DFT results

Crystal; Space group; Case; measured; Functional; Remark; Result
ordered Ga0.5Al0.5N; R3m; (0001)-plane biaxial strain: +2%; -; LDA; -; calculated band gap Eg 2.66 eV
hafnium silicon selenide (HfSiSe); P4/nmm; in the HfSiTe lattice; -; LDA (VWN); -; density of electronic states g(E) within roughly 0.2 eV on either side of the Fermi level 0.163 states/eV per atom
heazlewoodite-type trinickel diselenide; -; -; -; RPBE+SOC; -; density of electronic states g(E) within roughly 0.2 eV on either side of the Fermi level 0.411 states/eV per atom
InAgTl4H8; Cmmm; -; -; r2SCAN+rVV10; doubtful: it includes the strain energy of another functional's geometry; heat of formation 0.44 eV atom⁻¹
LiFeVO4; Cmcm; -; -; r²SCAN; -; net magnetic moment μ 0.00 μB per atom
Al4PAsSb2; I-4; -; -; WC; -; mean atomic volume 25.1 Å³ per atom
SnGe2Si3N8; Pm; -; -; GGA-PBEsol; doubtful: it includes the strain energy of another functional's geometry; heat of formation -0.47 eV atom⁻¹
GaAlBP3; P3m1; -; -; LDA; doubtful: it includes the strain energy of another functional's geometry; heat of formation -0.25 eV atom⁻¹
BiAg6SbO8; P2; -; -; MACE-MPA-0 (machine-learned potential); -; lowest zone-center optical phonon frequency (negative if imaginary) -31.95 cm⁻¹
W2Nb2Se7Te; Cm; +3% (100) biaxial strain, out-of-plane dimension fixed; -; LDA; doubtful; density of electronic states g(E) within roughly 0.4 eV on either side of the Fermi level 0.461 states/eV per atom
VCrTe4; P-6m2; -; -; rev-vdW-DF2; -; maximum site-projected spin moment 0.820 μ_B
zinc manganite (ZnMn2O4); Imma; (001)-plane biaxial strain: -0.5%; -; MS2; -; maximum site-projected spin moment 4.188 μ_B
RuTiP; P-62m; -; a = 6.325, c = 3.542 Å (ordered Fe2P type); GGA-PBEsol; -; "lattice parameter along the a axis 6.206 Å; lattice parameter c 3.630 Å; mass per unit volume 7.402 g/cm³; mean distance to the closest neighbouring atom 2.442 Å"
CoPt; P4/mmm; on the lattice of PdPt; unstrained CoPt (P4/mmm): net moment = 1.2 μB/atom; GGA-PBE; -; net magnetic moment μ 1.19 μB per atom
PbSe; -; sheet, +0.5% uniaxial strain in its plane, at right angles to a shortest lattice vector; -; GFN1-xTB (tight binding); -; lowest zone-center optical phonon frequency (negative if imaginary) 42.38 cm⁻¹
ordered Zn0.5Hg0.5I2; P-4m2; (001)-plane biaxial strain: +2.4%; -; PET-OMat-S+D3(BJ) (machine-learned potential); -; "E(ε) − E(0) 3.195 meV atom⁻¹; mean in-plane normal stress in the tension-positive convention 0.541 GPa"
barium titanium sulfide (BaTiS3); P3m1; in the BaHfS3 lattice; unstrained BaTiS3 (quasi-1D hexagonal, P63cm): band gap = 0.35 eV (polarised infrared transmission); optB88-vdW; -; calculated smallest valence-to-conduction band gap at the same k-point 0.832 eV
Ni2PdFe; R3m; -; -; EAM (force field); -; incompressibility 147 GPa
copper indium telluride (CuInTe2); C2/m; -; -; GGA-PBE; -; "density of electronic states g(E) within roughly 0.2 eV on either side of the Fermi level 0.661 states/eV per atom; average band velocity magnitude at EF 5.751 10⁵ m/s"
Zr2ScKO6; P4/mmm; -; -; MACE-MPA-0 (machine-learned potential); -; heat of formation -2.94 eV atom⁻¹
cubic perovskite BaNbO3; Pm-3m; +3% shear strain between [110] and [001]; -; GGA-PBEsol; -; "density of electronic states g(E) within roughly 0.2 eV on either side of the Fermi level 0.246 states/eV per atom; E(ε) − E(0) 3.033 meV atom⁻¹; shearing stress 2.423 GPa"
rock-salt lithium bromide; Fm-3m; at 20 GPa; LiBr (Fm-3m) at ambient pressure: volume = 20.81 Å³/atom (diffraction); GGA-PBEsol; -; mean atomic volume 14.2 Å³ per atom
ordered Cd0.5Zn0.5Se; P3m1; -; -; GGA-PBEsol; -; mean atomic volume 25.1 Å³ per atom
SnO2; C2/c; -; SnO2 (P42/mnm): volume = 11.97 Å³/atom (diffraction); GGA-PBEsol; -; mean atomic volume 16.1 Å³ per atom
Mn2K3F9; P1; -; -; PBE+U; -; net magnetic moment μ 0.57 μB per atom
lithium hexachloroniobate (LiNbCl6); R-3; -; -; GGA-PBE; -; mean atomic volume 24.9 Å³ per atom
In6As3SbP2; P31m; -1% uniaxial strain along [0001]; -; GGA-PBEsol; -; mean atomic volume 28.0 Å³ per atom
wurtzite Si0.5Ge0.5; P6_3mc; -; -; GGA-PBEsol; -; mean atomic volume 21.2 Å³ per atom
SnAg3; Pm-3m; -; SnAg3 (Pmmn): Young's modulus = 75 GPa (nanoindentation); PET-OMAD-S (machine-learned potential); -; "GH 22.99 GPa; Young's modulus (Voigt–Reuss–Hill average) 64.44 GPa; stiffness matrix element C11 131.4 GPa; stiffness matrix element C12 98.05 GPa; stiffness matrix element C44 28.49 GPa; Poisson's ratio from the Hill-averaged bulk and shear moduli 0.402"
CsCl-type AlIr; -; -; -; r²SCAN; -; mean atomic volume 13.4 Å³ per atom
Sr2ZrTiO6; P4mm; at 4 GPa; -; r²SCAN; -; calculated band gap Eg 3.04 eV
SnPtSe4; -; sheet; -; PW91; -; EA 4.53 eV